First-principles data

Formula & Symmetry & Case & experiment & Method & Result \\
\hline
low cristobalite (silica) & - & +3.6% biaxial strain in the (001) plane & unstrained SiO2 (P41212): volume = 14.27 Å³/atom (296 K, diffraction) & BKS (force field) & cell volume per atom 14.3 Å^3/atom \\
cubic Fe$_{2}$Hg$_{2}$Zn$_{9}$ & I$\bar{4}$3m & - & - & GGA-PBE & theoretical gap between occupied and unoccupied bands at the sampled k-points (may overestimate the band gap, reported as 0 below 0.1 eV) 0.00 eV \\